CdCl2-type nickel chloride in R-3m, rhombohedral by r2SCAN+U+rVV10 → maximum integrated spin magnetization within an atomic sphere 1.67 μB; vs measured: ordered moment = 2.11 μB (CdCl2 type, for Ni)
Nb2CoPt5 in Amm2, orthorhombic by DFT (r2SCAN) → maximum integrated spin magnetization within an atomic sphere 1.90 μB
VS4At in P-1, triclinic by r2SCAN+rVV10 → maximum integrated spin magnetization within an atomic sphere 0.83 μB
Cr3N2 in C2/m, monoclinic by DFT (r2SCAN) → maximum integrated spin magnetization within an atomic sphere 2.49 μB
Ba4Fe3S6F4 in Pnma, orthorhombic by DFT (r2SCAN) → maximum integrated spin magnetization within an atomic sphere 3.55 μB, energy change from the most favourable altermagnetic order to the most favourable competing order -17 meV per magnetic atom
YCoGa in P-62m, hexagonal by DFT (r2SCAN) → maximum integrated spin magnetization within an atomic sphere 1.30 μB, energy change from the most favourable altermagnetic order to the most favourable competing order -3.9 meV per magnetic atom
Mn2CrTe6 in P-31m, trigonal by r2SCAN+rVV10 → maximum integrated spin magnetization within an atomic sphere 3.59 μB
Sc5Zn4In in P4/mmm, tetragonal by DFT (r2SCAN) → maximum integrated spin magnetization within an atomic sphere 0.15 μB
V3AuN in Pm-3m, cubic by DFT (r2SCAN) → maximum integrated spin magnetization within an atomic sphere 1.11 μB
SrFeCuAs2 in I-4m2 by DFT (r2SCAN) → maximum integrated spin magnetization within an atomic sphere 3.04 μB
Ta6Mo5Mn in Immm, orthorhombic by DFT (r2SCAN) → maximum integrated spin magnetization within an atomic sphere 2.95 μB
LaCo5Si3 in Cmcm by DFT (r2SCAN) → maximum integrated spin magnetization within an atomic sphere 1.54 μB, energy change from the most favourable altermagnetic order to the most favourable competing order -56 meV per magnetic atom
manganese hexacyanoosmate(II) in P-31m, trigonal by DFT (r2SCAN) → maximum integrated spin magnetization within an atomic sphere 4.23 μB
MgMn4Sn6 in I-42m by DFT (r2SCAN) → maximum integrated spin magnetization within an atomic sphere 3.17 μB, energy change from the most favourable altermagnetic order to the most favourable competing order -58 meV per magnetic atom
BaOs2O8 in C2/m, monoclinic by r2SCAN+rVV10 → maximum integrated spin magnetization within an atomic sphere 0.28 μB
LaCoP2 in P4/nmm by DFT (r2SCAN) → maximum integrated spin magnetization within an atomic sphere 0.49 μB
Ag3RhCl8 in C222, orthorhombic by r2SCAN+rVV10 → maximum integrated spin magnetization within an atomic sphere 0.33 μB
La3Co2Ga4 in C2/m by DFT (r2SCAN) → maximum integrated spin magnetization within an atomic sphere 1.47 μB
UGa2 in P6/mmm, hexagonal by DFT (r2SCAN) → maximum integrated spin magnetization within an atomic sphere 2.56 μB; vs measured: ordered moment = 3 μB (for U, neutron diffraction)
VPd6Ag in P4/mmm, tetragonal by DFT (r2SCAN) → maximum integrated spin magnetization within an atomic sphere 1.45 μB
MnAu2Cl8 in C2/c, monoclinic by r2SCAN+U+rVV10 → maximum integrated spin magnetization within an atomic sphere 4.49 μB
Cs2CoSiO4 in Cmc2_1, orthorhombic by r2SCAN+U → maximum integrated spin magnetization within an atomic sphere 2.47 μB, energy change from the most favourable altermagnetic order to the most favourable competing order -0.8 meV per magnetic atom
KHgCrF6 in P-31c, trigonal by r2SCAN+U → maximum integrated spin magnetization within an atomic sphere 2.41 μB
Zr6MnAg in I4/mmm, tetragonal by DFT (r2SCAN) → maximum integrated spin magnetization within an atomic sphere 3.50 μB
BaMgIrO6 in P312 by DFT (r2SCAN) → maximum integrated spin magnetization within an atomic sphere 0.32 μB
MnPd2Au in Fm-3m, cubic by DFT (r2SCAN) → maximum integrated spin magnetization within an atomic sphere 4.29 μB
Ca6NiN5 in P6_3/mcm, hexagonal by DFT (r2SCAN) → maximum integrated spin magnetization within an atomic sphere 0.43 μB
Ra2Cu2US5 in C2/m by DFT (r2SCAN) → maximum integrated spin magnetization within an atomic sphere 1.94 μB
NiPt9In2 in P4/mmm, tetragonal by DFT (r2SCAN) → maximum integrated spin magnetization within an atomic sphere 1.21 μB
BaNiRu2O8 in C2/m, monoclinic by r2SCAN+U → maximum integrated spin magnetization within an atomic sphere 1.58 μB
GdSeCl in Pmmn by r2SCAN+rVV10 → maximum integrated spin magnetization within an atomic sphere 6.96 μB
Gd4SiCl6 in Pbam by r2SCAN+rVV10 → maximum integrated spin magnetization within an atomic sphere 7.07 μB, energy change from the most favourable altermagnetic order to the most favourable competing order -9.7 meV per magnetic atom